- Sb4SeTe5 (space group Imm2), at 3 GPa: DFT-r2SCAN lattice parameter a 4.194 Å, b-axis length 6.137 Å, unit cell dimension c 22.71 Å, mass density 6.841 g/cc, avg. NN distance rNN 2.998 Å, shortest Se–neighbor distance in the first coordination shell 2.914 Å
- Nb₃B₄ (space group No. 71), +2.4% [100] uniaxial strain: DFT-r2SCAN lattice parameter a 3.220 Å, b-axis length 3.279 Å, unit cell dimension c 14.05 Å, mass density 7.209 g/cc, avg. NN distance rNN 2.077 Å, shortest B–neighbor distance in the first coordination shell 1.797 Å [measured: Nb3B4 (Immm): a = 3.137, b = 3.305, c = 14.82 Å (diffraction, on the paper's own axes); unstrained Nb3B4 (D7b, orthorhombic, Immm): density = 7.33 g/cm³]
- Zn₂SnCdTe₄ (space group No. 82): DFT-PBEsol lattice parameter a 6.514 Å, unit cell dimension c 12.51 Å, mass density 5.458 g/cc, avg. NN distance rNN 2.713 Å
- Co5Ge (space group Cmmm): DFT-PBEsol lattice parameter a 3.511 Å, b-axis length 10.51 Å, unit cell dimension c 3.478 Å, mass density 9.501 g/cc, avg. NN distance rNN 2.416 Å
- CoRh₂Ru₂ (space group No. 160): DFT-PBEsol lattice parameter a 2.645 Å, unit cell dimension c 32.00 Å, mass density 12.00 g/cc, avg. NN distance rNN 2.588 Å
- PtHfSr₂O₆ (space group No. 12): DFT-HSE06 lattice parameter a 9.796 Å, b-axis length 5.648 Å, unit cell dimension c 5.698 Å, mass density 8.338 g/cc, avg. NN distance rNN 2.112 Å, conventional unit cell angle β 125.4 degrees
- Co3PtAl4 (space group Im-3m): DFT-PBEsol lattice parameter a 5.793 Å, mass density 8.197 g/cc, avg. NN distance rNN 2.508 Å
- VWZr2C4 (space group R-3m): DFT-r2SCAN lattice parameter a 3.164 Å, unit cell dimension c 31.08 Å, mass density 8.603 g/cc, avg. NN distance rNN 2.204 Å
- Sn6SiGe3 (space group Imm2), at 2 GPa: DFT-r2SCAN lattice parameter a 4.302 Å, b-axis length 4.333 Å, unit cell dimension c 30.79 Å, mass density 5.545 g/cc, avg. NN distance rNN 2.604 Å, shortest Si–neighbor distance in the first coordination shell 2.492 Å
- La2Cu2AlGa5 (space group Amm2), +1.2% uniaxial strain along [001]: DFT-r2SCAN lattice parameter a 6.048 Å, b-axis length 6.046 Å, unit cell dimension c 10.52 Å, mass density 6.741 g/cc, avg. NN distance rNN 2.595 Å, shortest Al–neighbor distance in the first coordination shell 2.437 Å
- Mg₃CaGe₈O₂₀ (space group No. 6): DFT-r2SCAN lattice parameter a 7.327 Å, b-axis length 5.649 Å, unit cell dimension c 7.963 Å, mass density 5.109 g/cc, avg. NN distance rNN 1.880 Å, conventional unit cell angle β 90.12 degrees
- AuNi₂Fe (space group No. 166), ε_biax = -0.75% in the (0001) plane: DFT-r2SCAN lattice parameter a 2.691 Å, unit cell dimension c 24.77 Å, mass density 11.87 g/cc, avg. NN distance rNN 2.495 Å, shortest Au–neighbor distance in the first coordination shell 2.691 Å, distance from Au to its farthest first-shell neighbor 2.743 Å
- Ga₂In₂P₃As (space group No. 156): DFT-r2SCAN lattice parameter a 4.034 Å, unit cell dimension c 13.39 Å, mass density 4.724 g/cc, avg. NN distance rNN 2.457 Å
- ReMo₂WS₈, two-dimensional crystal, -2% uniaxial strain along the shortest lattice vector: DFT-r2SCAN lattice parameter a 3.177 Å, b-axis length 11.12 Å, avg. NN distance rNN 2.393 Å, separation of the outermost nuclei along the surface normal 3.108 Å, shortest S–neighbor distance in the first coordination shell 2.382 Å, distance from S to its farthest first-shell neighbor 2.415 Å
- CuCaO₂ (space group No. 65), P = 8 GPa: DFT-r2SCAN lattice parameter a 5.323 Å, b-axis length 10.86 Å, unit cell dimension c 3.052 Å, mass density 5.106 g/cc, avg. NN distance rNN 2.032 Å, shortest Ca–neighbor distance in the first coordination shell 2.379 Å
- Co₈Ta (space group No. 139), ISPIN = 1: DFT-PBEsol lattice parameter a 7.445 Å, unit cell dimension c 3.475 Å, mass density 11.25 g/cc, avg. NN distance rNN 2.399 Å
- Zn₅Cd₃Se₄Te₄ (space group No. 160), -2.25% [0001] uniaxial strain: DFT-r2SCAN lattice parameter a 4.303 Å, unit cell dimension c 82.78 Å, mass density 5.592 g/cc, avg. NN distance rNN 2.561 Å, shortest Te–neighbor distance in the first coordination shell 2.604 Å, distance from Te to its farthest first-shell neighbor 2.799 Å
- TiTa2NbS8 (space group P2/m): r²SCAN+D3(BJ) lattice parameter a 5.848 Å, b-axis length 3.374 Å, unit cell dimension c 11.73 Å, mass density 5.448 g/cc, avg. NN distance rNN 2.448 Å, conventional unit cell angle β 90.06 degrees
- AlAu₄Ag₄ (space group No. 8), ε_biax = -2% in the (001) plane: DFT-r2SCAN lattice parameter a 11.90 Å, b-axis length 4.063 Å, unit cell dimension c 8.683 Å, mass density 13.55 g/cc, avg. NN distance rNN 2.793 Å, shortest Ag–neighbor distance in the first coordination shell 2.788 Å
- S (space group Pnnm), +1.5% biaxial strain in the (001) plane: r²SCAN+D3(BJ) lattice parameter a 4.697 Å, b-axis length 9.247 Å, unit cell dimension c 14.45 Å, mass density 2.035 g/cc, avg. NN distance rNN 2.051 Å, shortest S–neighbor distance in the first coordination shell 2.050 Å [measured: S (Pnnm): a = 4.725, b = 9.104, c = 14.532 Å (diffraction, on the paper's own axes); unstrained S (cyclododecasulfur (S12), orthorhombic, Pnnm): density = 2.02 g/cm³ (single crystal, X-ray)]
- C₁₆H₆S₆ (space group No. 15): r²SCAN+D3(BJ) lattice parameter a 33.45 Å, b-axis length 3.869 Å, unit cell dimension c 11.07 Å, mass density 1.845 g/cc, avg. NN distance rNN 1.331 Å, conventional unit cell angle β 101.0 degrees [measured: a = 33.689, b = 3.883, c = 11.105 Å (160 K, X-ray diffraction, on the paper's own axes)]
- CuBaPS₄ (space group No. 82), ε_biax = +1.5% in the (001) plane: DFT-HSE06 lattice parameter a 6.906 Å, unit cell dimension c 7.862 Å, mass density 3.189 g/cc, avg. NN distance rNN 2.245 Å, shortest S–neighbor distance in the first coordination shell 2.051 Å, distance from S to its farthest first-shell neighbor 2.327 Å
- CuMo (space group No. 51): DFT-r2SCAN lattice parameter a 4.361 Å, b-axis length 2.626 Å, unit cell dimension c 4.753 Å, mass density 9.732 g/cc, avg. NN distance rNN 2.600 Å, minimum pair distance r_min around Mo sites 2.626 Å
- CuIrMoW (space group No. 25), P = 20 GPa: DFT-r2SCAN lattice parameter a 2.675 Å, b-axis length 4.294 Å, unit cell dimension c 4.705 Å, mass density 16.45 g/cc, avg. NN distance rNN 2.638 Å, shortest Ir–neighbor distance in the first coordination shell 2.626 Å
- Pd₂GeO₆ (space group No. 12): r²SCAN+D3(BJ) lattice parameter a 12.26 Å, b-axis length 2.978 Å, unit cell dimension c 5.580 Å, mass density 6.260 g/cc, avg. NN distance rNN 1.955 Å, conventional unit cell angle β 96.69 degrees
- Pt₂HfS₂Se₄ (space group No. 156), ε_biax = -1.6% in the (0001) plane: HSE06+D3 lattice parameter a 3.602 Å, unit cell dimension c 17.36 Å, mass density 8.075 g/cc, avg. NN distance rNN 2.485 Å, shortest Pt–neighbor distance in the first coordination shell 2.400 Å, distance from Pt to its farthest first-shell neighbor 2.477 Å
- ZnCdMg₂S₄ (space group No. 8): DFT-r2SCAN lattice parameter a 6.923 Å, b-axis length 11.97 Å, unit cell dimension c 13.19 Å, mass density 3.281 g/cc, avg. NN distance rNN 2.401 Å, conventional unit cell angle β 99.95 degrees
- dihafnium selenide (space group No. 194): DFT-r2SCAN lattice parameter a 3.444 Å, unit cell dimension c 12.20 Å, mass density 11.56 g/cc, avg. NN distance rNN 2.752 Å [measured: a = 3.44, c = 12.32 Å (anti-2Ha-NbS2 type)]
- CoRu₅W₂ (space group No. 38): DFT-r2SCAN lattice parameter a 4.292 Å, b-axis length 5.422 Å, unit cell dimension c 9.374 Å, mass density 14.19 g/cc, avg. NN distance rNN 2.646 Å
- CClN (space group No. 107): r²SCAN+D3(BJ) (remark: doubtful) lattice parameter a 4.984 Å
- Hg₃Cd₅Se₆Te₂ (space group No. 160), -0.75% [1-100] uniaxial strain: DFT-r2SCAN lattice parameter a 4.408 Å, unit cell dimension c 86.71 Å, mass density 6.426 g/cc, avg. NN distance rNN 2.688 Å, distance from Te to its farthest first-shell neighbor 2.836 Å, mean ε_trans 0.278 %
- zinc germanate (space group No. 122), P = 2.5 GPa: DFT-HSE06 lattice parameter a 7.108 Å, unit cell dimension c 6.656 Å, mass density 5.282 g/cc, avg. NN distance rNN 1.811 Å, average of the 4 shortest interatomic distances from the Ge site 1.751 Å [measured: Zn2GeO4 (hexagonal, R-3) at ambient pressure: density = 4.82 g/cm³]